DFT results

Within r²SCAN+rVV10, tin hafnium oxide (SnHfO3) (R-3) is found to have a computed direct gap Eg,dir of 3.498 eV.
simple cubic arsenic was studied in GGA-PBEsol, where its bulk modulus B0 equals 88 GPa. In experiments on As (R-3m), the bulk modulus is 59 GPa.
Within GGA-PBE, a sheet of TiSnSSe3 (+2% uniaxial strain along a shortest lattice vector) is found to have a frequency of the lowest Γ-point optical mode (negative values denote imaginary frequencies) of 53.73 cm⁻¹.
Within SevenNet-0 (machine-learned potential), Cd2SeTe (R-3m) is found to have a G_VRH of 17.23 GPa, a VRH Young's modulus of 46.71 GPa, a C11 of 75.96 GPa, a C12 of 42.74 GPa, a C13 of 42.54 GPa and a C33 of 77.58 GPa.
hafnium niobium vanadium oxide (HfNbV2O8) (C2/m) (spins ferromagnetic) was studied in GGA-PBE, where its cell volume per atom equals 11 A^3/atom.
Within PET-OMAD-S (machine-learned potential), cadmium germanium nitride (CdGeN2) (R3m) is found to have a formation enthalpy of 0.2 eV per atom.
strontium lanthanum gallate (SrLaGaO4) (I4mm) was studied in GGA-PBEsol, where its frequency of the lowest Γ-point optical mode (negative values denote imaginary frequencies) equals 91.49 cm⁻¹, its mean high-frequency relative permittivity equals 4.524, its zero-frequency electronic refractive index (directional average) equals 2.127 and its optical birefringence (extraordinary minus ordinary) equals 0.048. In the lab, SrLaGaO4 (tetragonal K2NiF4 type, I4/mmm) shows an electronic permittivity of 4.05 (single crystal, along c, 10 K, far-infrared reflectance). In the lab, SrLaGaO4 (alloy, I4/mmm) shows a refractive index of 2.0189 (in the basal plane, ellipsometry at 488 nm).
Within MACE-MPA-0 (machine-learned potential), yttrium monoaluminate (YAlO3) (R3) is found to have a formation enthalpy of -3.2 eV per atom. As measured, YAlO3 (perovskite, Pnma) has a formation enthalpy of -3.7589 eV/atom (298 K).
Within Stillinger-Weber (force field), zinc telluride (ZnTe) (-1% biaxial strain in the (001) plane) is found to have a cell volume per atom of 28 A^3/atom. When unstrained ZnTe (F-43m) is measured, the volume is 28.08 Å³/atom (diffraction).
Within r²SCAN+rVV10, the Ti-Ag-In compound Ti2AgIn (P4mm) (+2% uniaxial strain along [100], other dimensions held) is found to have a computed VBM–CBM gap of 0.0 eV.
Within GGA-PBEsol, manganese platinum nickel nitride (Mn6PtNiN2) (P4/mmm) is found to have a formation enthalpy of -0.3 eV per atom.
Ge6PbSi4Sn (C222) was studied in GGA-PBE, where its formation enthalpy equals 0.1 eV per atom.
lanthanum lutetium oxide (LaLuO3) (P-3m1) (at 1.5 GPa) was studied in MACE-MPA-0+D3(BJ) (machine-learned potential), where its cell volume per atom equals 14 A^3/atom.
CSi6Sn (R3m) was studied in SCAN, where its computed VBM–CBM gap equals 0.0 eV.
Within r²SCAN, CdS (P3m1) (+3% biaxial strain in the (0001) plane, other dimensions held) is found to have an electron effective mass of 0.14 m_0. When unstrained CdS (wurtzite, zincblende) is measured, the electron mass is 0.21 m_e (300 K).
the Ta-Ru compound TaRu (P4/mmm) (-2% biaxial strain in the (001) plane) was studied in GGA-PBE, where its N(E) within ~0.2 eV of EF equals 1.011 states/eV per atom, its avg. Fermi velocity vF equals 5.101 10⁵ m/s, its strain energy Es equals 12.04 meV/atom and its half-trace of the in-plane stress tensor (compression negative) equals -6.492 GPa.
C5Si4Sn (R3m) was studied in LAK, where its computed VBM–CBM gap equals 1.5 eV.
Within PBE+D3(BJ), CuPt-ordered AlAs2Ga (-1.5% uniaxial strain along [1-100]) is found to have a computed direct gap Eg,dir of 0.853 eV.
Within GGA-PBEsol, the W-Mo-Ni-Pt compound WMo3Ni2Pt2 (Pmm2) is found to have a cell volume per atom of 14 A^3/atom.
B2 HfRu (Pm-3m) was studied in RPBE, where its bulk modulus B0 equals 186 GPa.
Within GGA-PBE, Sn2BiTaO6 (Fm-3m) (remark: doubtful: the gap is so narrow that the bands may be inverted) is found to have an electron effective mass of 0.30 m_0.
bismuth antimonide (BiSb) (P63mc) was studied in PET-MAD-S 1.6 (machine-learned potential), where its cell volume per atom equals 41 A^3/atom.
cadmium(II) telluride (CdTe) was studied in LDA, where its electron effective mass equals 0.05 m_0. Experiment gives CdTe (F-43m) an electron mass of 0.096 m_e (zincblende, 298 K).
Within EAM (force field), the Fe-Co-Pt compound Fe2Co3Pt3 (P-4m2) (-0.8% biaxial strain in the (001) plane) is found to have a cell volume per atom of 12 A^3/atom.
Within revPBE, titanium bismuth aluminum oxide (TiBiAl2O6) (R3) (on the lattice of TiBiFe2O6) is found to have a N(E) within ~0.2 eV of EF of 0.534 states/eV per atom, a spin polarization around the Fermi energy of 100 % and a maximum site-projected spin moment of 0.759 μB.
Within GGA-PBEsol, a sheet of RuNiBr6 (on the lattice of RuNiCl6) is found to have a mean nearest-neighbor separation of 2.387 angstrom, a vertical distance between the top and bottom atoms of 2.846 angstrom and a ⟨d⟩ from the Br site to its 2 NNs of 2.410 angstrom.
Within GGA-PBEsol, fcc cobalt monohydride is found to have an elastic Debye temperature θD of 722.9 K.
hexagonal YPdAl (P-62m) was studied in SevenNet-l3i5 (machine-learned potential), where its formation enthalpy equals -0.9 eV per atom.
tungsten molybdenum silicide (W2MoSi6) (C2/m) (-1% biaxial strain in the (001) plane) was studied in GGA-PBEsol, where its cell volume per atom equals 13 A^3/atom.
Within r²SCAN, silver nickel iron fluoride (AgNiFeF6) (P42nm) is found to have a computed gap between occupied and unoccupied bands at the sampled k-points (may overestimate the band gap, reported as 0 below 0.1 eV) of 1.07 eV.
NbWMo2 (Pm) (-1.5% biaxial strain in the (001) plane) was studied in GGA-PBE, where its longest Nb–X distance (X = first-shell neighbor) equals 2.819 angstrom and its (001) out-of-plane strain equals 1.614 %.
Within GGA-PBEsol, strontium calcium copper oxide (SrCaCu2O4) (P4/mmm) (-2% biaxial strain in the (110) plane) is found to have a (110) out-of-plane strain of 0.974 %.